Simulation summary

r²SCAN run on CoFe2Ni (Pmmm) finished: theoretical electronic band gap = 0.0 eV
HSE06@PBE run on CaCd3Cl12Rb4 (Im-3m) finished: theoretical electronic band gap = 4.2 eV
HSEsol run on CdI2-type Se2Sn, sheet, 3 layers finished: theoretical electronic band gap = 1.2 eV [measured: Se2Sn (P-3m1): band gap = 1.0 eV (n-type)]
PBEsol run on AuIn2Sn2 (C2/m), (001) face, 19.1 Å film finished: theoretical electronic band gap = 0.0 eV
PBE run on Al4As3P (P-43m) finished: theoretical electronic band gap = 1.3 eV
GW (G0W0@PBE) run on GaInN2 (P3m1) finished: theoretical electronic band gap = 0.8 eV [measured: In0.5Ga0.5N (alloy, wurtzite, P63mc): band gap = 1.75 eV (film, 295 K, optical absorption)]
LDA run on CoRh (R-3m), (10-10) face, 3.8 Å film finished: theoretical electronic band gap = 0.0 eV
r²SCAN run on delta1-MoN, (11-20) face, 12.8 Å film finished: theoretical electronic band gap = 0.0 eV [measured: bulk MoN (hexagonal, ordered, P63mc): band gap = 0 eV (a metal, no gap)]
rev-vdW-DF2 run on CuO2Pb (P4mm), sheet, 4 layers finished: theoretical electronic band gap = 0.0 eV
HSE06@PBE run on Al2Cl3Ga2P3 (C2), (100) face, 20.5 Å film finished: theoretical electronic band gap = 1.9 eV
HSE06@PBE run on BaTeS2 (P-421m), (100) surface, 7.2 Å film finished: theoretical electronic band gap = 2.3 eV
HSE06@PBE run on Br2Cd3Cl2F2 (Fmmm) finished: theoretical electronic band gap = 3.5 eV
LDA run on GaIn3P4 (P-43m) finished: theoretical electronic band gap = 0.7 eV [measured: In0.75Ga0.25P (P63mc): band gap = 1.6 eV (nanostructure, 10 K, photoluminescence assigned to band-to-band emission)]
LDA run on AlCu2InO4 (P-3m1), (10-10) face, 8.0 Å film finished: theoretical electronic band gap = 0.4 eV
PBE run on tetragonal PtS, (101) face, 12.2 Å film finished: theoretical electronic band gap = 0.5 eV [measured: bulk PtS (P42/mmc): optical gap = 0.8 eV (298 K)]
LDA run on Nb2O8RuW (P-1) finished: theoretical electronic band gap = 0.0 eV